trigonal magnesium mercury sulfide (MgHgS$_{2}$) (P3m1) by RPA@r²SCAN => energy difference ΔE with respect to the P$\bar{4}$m2 phase -1.14 meV atom⁻¹
orthorhombic yttrium scandium indium nitride (YSc$_{2}$InN$_{4}$) (Cmmm), biaxially strained by +1% in the (001) plane, cell otherwise fixed by revTPSS => calculated bandgap 0.8 eV
Sr2Ru4Si3Ge (Amm2) by DFT (r2SCAN) => average distance from Si to its 4 nearest neighbors 2.355 Å
Ta2W4Mo (R-3m), +1.6% uniaxial strain along [0001] by rev-vdW-DF2 => electronic DOS in a window of about ±0.2 eV centered on the Fermi energy 0.384 states/eV per atom, total energy per atom referenced to zero strain 3.470 meV atom⁻¹, σ (uniaxial, tension positive) 3.947 GPa
orthorhombic PbCd$_{3}$Se$_{3}$Te (Pmm2), -1.5% equibiaxial strain in (010) by hybrid DFT (HSE06) => calculated bandgap 1.9 eV
tetragonal Cu$_{2}$Ni$_{2}$AsP (P4mm) by AM05 => electronic DOS in a window of about ±0.2 eV centered on the Fermi energy 0.652 states/eV per atom
AgNb3O8 (C2/c) by MACE-MPA-0 (machine-learned potential) => mean atomic volume 13 Å³/atom [measured: AgNb3O8 (Ibam): volume = 11.16 Å³/atom (diffraction)]
triclinic Na$_{2}$Au$_{2}$Ba$_{2}$Te$_{3}$Se (P1) by DFT-LDA (remark: doubtful: it includes the strain energy of another functional's geometry) => ΔE$_{mix}$ vs. P2/c NaAuBaSe$_{2}$ and P2/c NaAuBaTe$_{2}$ 2.753 meV atom⁻¹
cubic Sr₃AsBr₃ (Pm3̄m) by r²SCAN+SOC => mean atomic volume 35 Å³/atom
trigonal Sn$_{3}$Ge$_{2}$Si$_{3}$ (P3m1) by SCAN+rVV10 => enthalpy of formation 0.2 eV per atom
TlAsS2 (R3m) by DFT (r2SCAN) => lowest ω$_{opt}$(Γ) (< 0 if imaginary) -63.51 1/cm
tetragonal beryllium cadmium telluride (Be$_{2}$Cd$_{3}$Te$_{5}$) (I$\bar{4}$m2) by DFT (r2SCAN) => lowest ω$_{opt}$(Γ) (< 0 if imaginary) 29.80 1/cm, ε$_{∞}$ (isotropic average) 7.346, n$_{∞}$ (orientational average) 2.710
cubic Nb-Al-Ga compound Nb$_{6}$AlGa (Pm$\bar{3}$) by SOGGA => enthalpy of formation -0.2 eV per atom
monoclinic sodium actinium yttrium selenide (Na$_{2}$AcYSe$_{4}$) (P2/m) by DD-RSH-CAM => calculated bandgap 3.4 eV
InBr2I (P63/mmc) by hybrid DFT (HSE06) => calculated bandgap 2.2 eV
tetragonal MgLuNO (P4/mmm), in the MgScNO lattice by r²SCANh => calculated bandgap 1.5 eV
cubic Yb-Ni-Au compound YbNi$_{4}$Au (F$\bar{4}$3m) by DFT-LDA (remark: 4f moments left out) => magnetic moment 0.0 μ_B/atom
rhombohedral Mg-Rh compound MgRh$_{5}$ (R32), pressure: 3 GPa by hybrid DFT (HSE06) => electronic DOS in a window of about ±0.2 eV centered on the Fermi energy 0.906 states/eV per atom
rhombohedral Be$_{3}$MgSeTe$_{3}$ (R3m), uniaxially strained by -0.8% along [0001] by DFT (PBEsol) (remark: without LO-TO splitting) => highest optical phonon frequency at Γ 541 1/cm
Pt2CoIn (P4/mmm), on the lattice of Pt2AuIn by hybrid DFT (HSE06) => calculated bandgap 0.0 eV
rhombohedral barium strontium silicide (Ba$_{2}$SrSi$_{6}$) (R$\bar{3}$) by DFT (r2SCAN) => electronic DOS in a window of about ±0.4 eV centered on the Fermi energy 0.243 states/eV per atom, Hill-averaged shear modulus G$_{H}$ 39.23 GPa, Hill-averaged Young's modulus 95.54 GPa, highest Gamma-point phonon wavenumber of the calculated cell 406.4 1/cm, ΔE$_{mix}$ vs. P$\bar{3}$m1 BaSi$_{2}$ and P$\bar{3}$m1 SrSi$_{2}$ 6.116 meV atom⁻¹, Poisson's ratio (Voigt–Reuss–Hill average) 0.218
Ag2TlBiCl6 (R3), +2% biaxial strain in the (0001) plane by DFT (PBEsol) => calculated bandgap 2.5 eV
tetragonal palladium tin arsenide (Pd$_{5}$SnAs) (P4/mmm) by HISS => calculated bandgap 0.0 eV
orthorhombic Hf-Zr-Ir-Ga compound HfZrIr$_{4}$Ga$_{2}$ (Cmmm) by DFT (PBEsol) => enthalpy of formation -0.8 eV per atom